First-principles data

We ran rVV10 on Sr2Ca2IBr7 (Cm) and found that its lowest optical phonon frequency at Γ (imaginary shown as negative) is 27.14 cm⁻¹.
We ran DFT (PBEsol) on MgLa2GaN (P4/mmm) and found that its lowest optical phonon frequency at Γ (imaginary shown as negative) is 47.59 cm⁻¹.
When trigonal BaInAlGe2 (P3m1) is calculated with PET-OMat-S (machine-learned potential), the lowest optical phonon frequency at Γ (imaginary shown as negative) is 47.84 cm⁻¹.
We ran HSE06+D3(BJ) on trigonal Hf2TiSe3Te3 (P3m1) and found that its lowest optical phonon frequency at Γ (imaginary shown as negative) is 25.05 cm⁻¹.
When orthorhombic ScInZr2B4 (Cmmm) is calculated with hybrid DFT (HSE06), the lowest optical phonon frequency at Γ (imaginary shown as negative) is 28.44 cm⁻¹.
We ran SevenNet-0 (machine-learned potential) on orthorhombic Ag5Pt (Cmmm) (on the lattice of Rh5Pt) and found that its lowest optical phonon frequency at Γ (imaginary shown as negative) is 120.6 cm⁻¹.
We ran DFT (r2SCAN) on orthorhombic V5Sn (Cmmm) and found that its lowest optical phonon frequency at Γ (imaginary shown as negative) is 131.7 cm⁻¹.
We ran PET-OMat-S (machine-learned potential) on cubic BaPt4Cd (F-43m) and found that its lowest optical phonon frequency at Γ (imaginary shown as negative) is 57.36 cm⁻¹.
When Pb3Ga2O6 (I4/mmm) is calculated with DFT (r2SCAN), the lowest optical phonon frequency at Γ (imaginary shown as negative) is -89.35 cm⁻¹.
We ran DFT-LDA on C15 TiCr2 and found that its lowest optical phonon frequency at Γ (imaginary shown as negative) is 237.6 cm⁻¹.
We ran DFT (r2SCAN) on Ra3SrSe4 (Cmmm) and found that its lowest optical phonon frequency at Γ (imaginary shown as negative) is 44.60 cm⁻¹, its mean clamped-ion dielectric constant is 4.658 and its directionally averaged long-wavelength refractive index is 2.158.
We ran HISS on tetragonal Zr2Ge (I4/mcm) and found that its lowest optical phonon frequency at Γ (imaginary shown as negative) is 129.9 cm⁻¹.
We ran r²SCAN+D3(BJ)-ATM on 2H-CuAlO2 and found that its lowest optical phonon frequency at Γ (imaginary shown as negative) is 76.25 cm⁻¹, its mean clamped-ion dielectric constant is 5.270, its directionally averaged long-wavelength refractive index is 2.296 and its linear birefringence (e-ray index minus o-ray index) is -0.365. Experiment gives CuAlO2 (R-3m) an electronic permittivity of 5.1 (single crystal, in the basal plane, fit to refractive-index dispersion from interference fringes).
We ran rVV10 on hexagonal GeSe2 (P63mc) (-1.5% biaxial strain in the (0001) plane) and found that its lowest optical phonon frequency at Γ (imaginary shown as negative) is 24.05 cm⁻¹.
When tetragonal Ti2InAl (I-4m2) is calculated with MACE-MPA-0 (machine-learned potential), the lowest optical phonon frequency at Γ (imaginary shown as negative) is 113.0 cm⁻¹.
We ran hybrid DFT (HSE06) on damiaoite (PtIn2) (-2.4% biaxial strain in the (111) plane) and found that its lowest optical phonon frequency at Γ (imaginary shown as negative) is 133.7 cm⁻¹.
We ran GFN1-xTB (tight binding) on WZ InP (+0.75% uniaxial strain along [1-100]) and found that its lowest optical phonon frequency at Γ (imaginary shown as negative) is 46.40 cm⁻¹.
When tetragonal Fr2CdH4 (I4/mmm) (+1.8% shear strain between [001] and [110]) is calculated with hybrid DFT (HSE06), the lowest optical phonon frequency at Γ (imaginary shown as negative) is -186.5 cm⁻¹.
When rhombohedral Ba2PdLi (R3m) (on the lattice of Ba2NiLi) is calculated with hybrid DFT (HSE06) (remark: doubtful: differences from other cells or methods may come from unequal k-meshes, smearings or other settings), the lowest optical phonon frequency at Γ (imaginary shown as negative) is 46.24 cm⁻¹.
When rhombohedral Rb2InBiI6 (R3) is calculated with hybrid DFT (HSE06), the lowest optical phonon frequency at Γ (imaginary shown as negative) is 24.03 cm⁻¹.
When Ag2WTe4 (I-42m) is calculated with BEEF-vdW, the lowest optical phonon frequency at Γ (imaginary shown as negative) is 35.23 cm⁻¹.
When tetragonal KAgC2 (P4/mmm) (-2.25% biaxial strain in the (110) plane, other dimensions held) is calculated with hybrid DFT (HSE06), the lowest optical phonon frequency at Γ (imaginary shown as negative) is 67.13 cm⁻¹.
When orthorhombic Hg3CdSe2Te2 (Pmm2) is calculated with PET-OMat-S (machine-learned potential), the lowest optical phonon frequency at Γ (imaginary shown as negative) is 20.44 cm⁻¹, the orientation-averaged phonon thermal conductivity at 300 K is 0.679 W/m·K and the mean κ_lat of the monoisotopic crystal at T = 300 K is 0.680 W/m·K.
We ran DFT (r2SCAN) on rhombohedral MgZn4Se2Te3 (R3m) and found that its lowest optical phonon frequency at Γ (imaginary shown as negative) is 28.71 cm⁻¹.